## quartz-type gallium(III) arsenate
LAK results
single-crystal elastic constant C33: 106 GPa
single-crystal elastic constant C44: 25.5 GPa
single-crystal elastic constant C66: 19.3 GPa
lab value: C33 = 103.5 GPa (single crystal, Brillouin spectroscopy), C44 = 30.7 GPa (single crystal, Brillouin spectroscopy), C66 = 19.2 GPa (experiment quoted from Cambon et al.)

## Os (P63/mmc)
r2SCANh results
single-crystal elastic constant C33: 934 GPa
single-crystal elastic constant C44: 293 GPa
single-crystal elastic constant C66: 288 GPa
lab value: C33 = 819.9 GPa (single crystal, 300 K), C44 = 270 GPa (single crystal), C66 = 268 GPa (single crystal)

## triclinic CuWO4 (P-1)
vdW-DF2 results
single-crystal elastic constant C33: 150 GPa
single-crystal elastic constant C44: 61.9 GPa
single-crystal elastic constant C66: 57.7 GPa

## monoclinic neodymium(III) phosphate
r2SCAN results
single-crystal elastic constant C33: 199 GPa
single-crystal elastic constant C44: 57.2 GPa
single-crystal elastic constant C66: 54.9 GPa

## L12 Al₃Li
r2SCAN results
single-crystal elastic constant C33: 147 GPa
single-crystal elastic constant C44: 45.6 GPa
single-crystal elastic constant C66: 45.6 GPa

## zirconium silicon sulfide (ZrSiS) (P4/nmm)
r2SCAN+rVV10 results
single-crystal elastic constant C33: 214 GPa
single-crystal elastic constant C44: 92.9 GPa
single-crystal elastic constant C66: 134 GPa

## AlB2-type CrB2 (P6/mmm)
SCAN results
single-crystal elastic constant C33: 414 GPa
single-crystal elastic constant C44: 144 GPa
single-crystal elastic constant C66: 270 GPa
lab value: C33 = 343.3 GPa (single crystal, 300 K, rectangular parallelepiped resonance), C44 = 143.1 GPa (single crystal, 300 K, rectangular parallelepiped resonance), C66 = 233.2 GPa (single crystal, 300 K, rectangular parallelepiped resonance)

## cubic BaF2 (Fm-3m)
revTPSS results
single-crystal elastic constant C33: 89.4 GPa
single-crystal elastic constant C44: 25.0 GPa
single-crystal elastic constant C66: 25.0 GPa
lab value: C44 = 25.68 GPa (single crystal, 298 K)

## γ-copper monoiodide
optB88-vdW results
single-crystal elastic constant C33: 51.6 GPa
single-crystal elastic constant C44: 20.4 GPa
single-crystal elastic constant C66: 20.4 GPa
lab value: C44 = 18.2 GPa (sphalerite)

## PGO (Pb₅Ge₃O₁₁) (P3)
B3LYP results
single-crystal elastic constant C33: 58.4 GPa
single-crystal elastic constant C44: 17.1 GPa
single-crystal elastic constant C66: 19.4 GPa
lab value: C33 = 94.2 GPa (298 K, ultrasonic), C44 = 22.4 GPa (298 K, ultrasonic pulse superposition), C66 = 21.3 GPa (298 K, ultrasonic pulse superposition)

## caesium silver bismuth bromide double perovskite
PBE results
single-crystal elastic constant C33: 31.5 GPa
single-crystal elastic constant C44: 6.6 GPa
single-crystal elastic constant C66: 6.6 GPa
lab value: C44 = 10.1 GPa (single crystal, 293 K, Brillouin light scattering)

## scheelite lithium gadolinium tetrafluoride
PBE+D3 results
single-crystal elastic constant C33: 149 GPa
single-crystal elastic constant C44: 35.5 GPa
single-crystal elastic constant C66: 24.4 GPa

## hcp holmium (P6₃/mmc)
vdW-DF-cx results
single-crystal elastic constant C33: 92.6 GPa
single-crystal elastic constant C44: 27.5 GPa
single-crystal elastic constant C66: 27.4 GPa
lab value: C33 = 79.6 GPa (single crystal), C44 = 25.9 GPa (295 K, measured values compiled by Hearmon)

## ferrosilite (iron(II) metasilicate) (Pbca)
RPBE results
single-crystal elastic constant C33: 225 GPa
single-crystal elastic constant C44: 20.7 GPa
single-crystal elastic constant C66: 24.9 GPa

## cubic barium zirconium oxide
PBE+D3 results
single-crystal elastic constant C33: 308 GPa
single-crystal elastic constant C44: 85.1 GPa
single-crystal elastic constant C66: 85.1 GPa

## bismuth zinc oxyborate (Bi₂ZnB₂O₇) (Pba2)
optB86b-vdW results
single-crystal elastic constant C33: 172 GPa
single-crystal elastic constant C44: 56.0 GPa
single-crystal elastic constant C66: 45.0 GPa